According to GGA-PBE, orthorhombic InGa₃N₃Sb (space group Pmm2, orthorhombic) (-0.8% uniaxial strain along [100]) has a distance from antimony to the furthest atom in its first coordination sphere of 3.236 Å and an average strain perpendicular to the loading direction of 0.297 %. According to HSE06@PBE, hexagonal silicon diphosphate (space group P6₃/m, hexagonal) (started as P63) has a theoretical smallest direct gap of 8.130 eV. At the MACE-MPA-0 (machine-learned potential) level, orthorhombic Fe₃Co₂Ni (space group Cmmm, orthorhombic) (-1% uniaxial strain along [010]) (remark: doubtful: it relaxed to a cell whose proportions differ from the given one's by over 8%) shows a strain energy E_s of 0.720 meV per atom and a uniaxial stress (tension positive) of -1.936 GPa. According to r²SCAN, a two-dimensional structure of Sb₂STe₂ (-2.4% biaxial strain in its plane) has a theoretical smallest direct gap of 1.230 eV. According to PBE+D3(BJ), monoclinic zinc hexafluorostannate (space group Pm, monoclinic) (-1% biaxial strain in the (100) plane) has a m_e* of 0.47 m_e. Experiment gives MgCr2O4 (Fd-3m) a volume of 10.33 Å³/atom (diffraction). At the GGA-PBE level, spinel magnesium chromite (remark: not the ground state) shows a volume per atom of 10.7 Å³ per atom. In experiments on AlN (P63mc), the volume is 10.43 Å³/atom (diffraction). According to GGA-PBE, layered hexagonal aluminium nitride (space group P6₃/mmc, hexagonal) has a volume per atom of 10.0 Å³ per atom. In the lab, BiTeBr (P3m1) shows an electron mass of 0.16 m_e (in the basal plane, Shubnikov-de Haas oscillations). At the rVV10 level, BiTeBr (space group Pnma) shows a m_e* of 0.25 m_e. According to GGA-PBEsol, MoNiGe4 (space group R-3m) has an average DOS within approximately ±0.2 eV of the Fermi level of 0.445 states/eV per atom. At the MACE-MPA-0 (machine-learned potential) level, LiCu7O4 (space group C2/m) shows a lowest optical-branch frequency at the BZ center (negative for an imaginary mode) of 47.87 cm-1. At the GGA-PBE level, tetragonal HfPbO₄ (space group P-4m2, tetragonal) (on the lattice of HfZrO4) shows a lowest optical-branch frequency at the BZ center (negative for an imaginary mode) of 85.41 cm-1. According to HSE06, cubic FePb₂TaO₆ (space group Fm-3m, cubic) (-3% uniaxial strain along [001]) (remark: not the ground state; doubtful: the step to a band edge, which was taken from another method's bands, may not hold here) has a theoretical E_gap of 2.84 eV.